Simulation summary

crystal & symmetry & system & method & remark & result & measured \\
\hline
AgHg2AlSe2S2 & Cm & - & PET-MAD-S 1.6 (machine-learned potential) & - & lowest zone-center optical phonon frequency (negative if imaginary) 17.12 cm^-1 & - \\
Mg3HgTe4 & Amm2, no. 38 & uniaxial [001] strain of -1% & DFT (PBEsol) & without LO-TO splitting & highest optical phonon frequency at Γ 275 cm^-1 & - \\
TaCuAl2 & P4/mmm & on the lattice of TaCuGa2 & LDA+SOC & - & electronic density of states near the Fermi level (within about 0.2 eV) 0.263 states/eV per atom; average v_F 6.203 10⁵ m/s & - \\
AlCuAgSc & F-43m, no. 216 & - & HSE06 hybrid DFT & - & calculated energy gap 0.00 eV & - \\
PbBrI & R-3m, no. 166 & - & r2SCAN+D3(BJ) & - & cell volume per atom 39.2 Å^3/atom & - \\
Sn3HfO8 & P-4m2, no. 115 & uniaxial [001] strain of -1% & r2SCAN meta-GGA & - & static k value 9.5 & - \\
PtCu & Pm-3m & - & LAK & - & cell volume per atom 14.1 Å^3/atom & - \\
Ag2NaLiI4 & I-42m, no. 121 & - & r2SCAN+rVV10 & - & calculated energy gap 2.85 eV & - \\
D0c AlPt3 & - & - & HISS & - & cell volume per atom 14.5 Å^3/atom & - \\
Ru2SrGeAs & I4mm, no. 107 & - & PET-OMat-S (machine-learned potential) & without LO-TO splitting & highest optical phonon frequency at Γ 269 cm^-1 & - \\
Sn2CdPbSe4 & Pmmm, no. 47 & - & DFT (PBEsol) & - & Hill shear modulus 26.36 GPa; VRH Young's modulus 68.73 GPa; Hill-averaged Poisson ratio 0.304; longitudinal sound velocity v_l (polycrystalline) 3.648 km s⁻¹; transverse elastic wave velocity in the polycrystal 1.937 km s⁻¹; Debye temperature Θ_D from the average sound velocity 218.1 K & - \\
AgPtZrMg & F-43m, no. 216 & - & EAM (force field) & - & bulk modulus B 146 GPa & - \\
D019 SnFe3 & - & - & HISS & - & cell volume per atom 14.9 Å^3/atom & volume = 13.98 Å³/atom (diffraction) \\
LiBeAs & P63mc & - & DFT (PBEsol) & - & hole effective mass m_h* harmonically averaged over directions 0.227 m_e; Hill shear modulus 62.33 GPa; VRH Young's modulus 146.0 GPa; elastic stiffness coefficient c11 163.9 GPa; elastic stiffness coefficient c12 45.48 GPa & - \\
HfSn2SiS2Se6 & Cm, no. 8 & - & r2SCAN meta-GGA & doubtful: it includes the strain energy of another functional's geometry & excess enthalpy over a mechanical mixture of P3m1 SnHfSSe3 and P3m1 SnSiSSe3 33.84 meV per atom & - \\
RuCrTa2 & P4/mmm, no. 123 & - & optB88-vdW & - & lowest zone-center optical phonon frequency (negative if imaginary) 96.77 cm^-1 & - \\